Computed values

| crystal | space group | case | method | remark | result | measured |
|---|---|---|---|---|---|---|
| zircon-type scandium vanadate | - | lithium substitutional on vanadium (Li_{V}), on 1 of 8 sublattice sites | HSE06 | - | theoretical largest energy gap near the Fermi level 3.009 eV; theoretical energy gap between occupied and unoccupied states 3.009 eV; M_tot per cell 4 μB; highest spin magnetic moment among all atomic sites 0.817 μB | undoped ScVO4 (I41/amd): optical gap = 3.49 eV (77 K, lowest band of the luminescence excitation spectrum) |
| Al3N2P | Cm, monoclinic | neutral phosphorus vacancy defect (Vac_{P}) (site 2 of 2), 36-atom host supercell | revPBE0 | - | theoretical largest energy gap near the Fermi level 1.589 eV; theoretical energy gap between occupied and unoccupied states 1.589 eV; M_tot per cell 1 μB; highest spin magnetic moment among all atomic sites 0.085 μB | - |
| BaYAgS2Se | Cmcm, orthorhombic | arsenic substitutional on selenium (As_{Se}), on 1 of 6 sublattice sites | HSE06 | - | theoretical largest energy gap near the Fermi level 1.691 eV; theoretical energy gap between occupied and unoccupied states 0.000 eV | - |
| Mg2SiO4 | P-3m1 | Hf substituting for Mg (site 2 of 2), 1 in 12 | HSEsol | - | theoretical largest energy gap near the Fermi level 5.592 eV; theoretical energy gap between occupied and unoccupied states 0.922 eV | undoped Mg2SiO4 (forsterite, Pnma): band gap = 8.7 eV (300 K, normal-incidence specular reflectance) |
| AsOF | Pna21 | Sn substituting for As, 1 in 8 | DD-r2SCANH | doubtful | theoretical largest energy gap near the Fermi level 4.115 eV | - |
| GaAl5P6 | P31m, trigonal | silicon substitutional on phosphorus (Si_{P}) (site 2 of 3), on 1 of 18 sublattice sites | HSE06 | - | theoretical largest energy gap near the Fermi level 2.079 eV; theoretical energy gap between occupied and unoccupied states 0.000 eV | - |
| ZrICl | C2/m | Br substituting for Cl, 12.5% Br | r2SCAN+rVV10 | - | theoretical largest energy gap near the Fermi level 0.627 eV; theoretical energy gap between occupied and unoccupied states 0.627 eV | - |
| copper metasilicate | Pmma, orthorhombic | tin substitutional on silicon (Sn_{Si}), with 12.5% tin | SCAN0 | not the ground state | theoretical largest energy gap near the Fermi level 5.009 eV; theoretical energy gap between occupied and unoccupied states 5.009 eV; M_tot per cell 8 μB; highest spin magnetic moment among all atomic sites 0.797 μB | undoped CuSiO3 (dehydrated dioptase, R-3): band gap = 3.52 eV (powder, 300 K, UV-VIS reflectance) |